First-principles data

Crystal  Symmetry  Case  expt.  Method  Result
wurtzite InP  P63mc  -  InP (P63mc): hole mass 0.81 m_e (nanostructure, along c, magneto-photoluminescence up to 29 T)  revPBE  hole mass (harmonic mean over directions) 0.114 m_e
CuAu-I AlGaAs₂  -  +1.5% [100] uniaxial strain  -  r2SCAN+D4  hole mass (harmonic mean over directions) 0.202 m_e; energy relative to the unstrained cell 1.877 meV/atom; uniaxial stress, positive in tension 1.762 GPa
monoclinic AlVScAs  Pm, monoclinic  +3.38% shear, axes [100] and [010]  -  PBE  density of states within about 0.2 eV of the Fermi level 0.485 states/eV per atom
orthorhombic W₆Nb  Fmmm, orthorhombic  -2% [100] uniaxial strain  -  PBEsol  energy relative to the unstrained cell 8.793 meV/atom; uniaxial stress, positive in tension -8.826 GPa
luzonite-type Ga₃InAs₄  -  (001)-plane biaxial strain: +1.2%  In0.25Ga0.75As (alloy, F-43m): band gap 1.18 eV (film, strained on GaAs, optical measurement)  r2SCAN  calculated smallest direct gap 0.420 eV
tetragonal Co₂Cu₂Ru  I4/mmm, tetragonal  -  -  MACE-MPA-0 (machine-learned potential)  formation energy 0.22 eV/atom
trigonal Ga₈Te₂Se₅S  P3m1, trigonal  -  -  HSE06@PBE  calculated smallest direct gap 1.020 eV
hexagonal SnZnSc₂O₆  P6̄m2, hexagonal  P = 4 GPa  -  rigid-ion Morse (force field)  volume 12.0 Å³/atom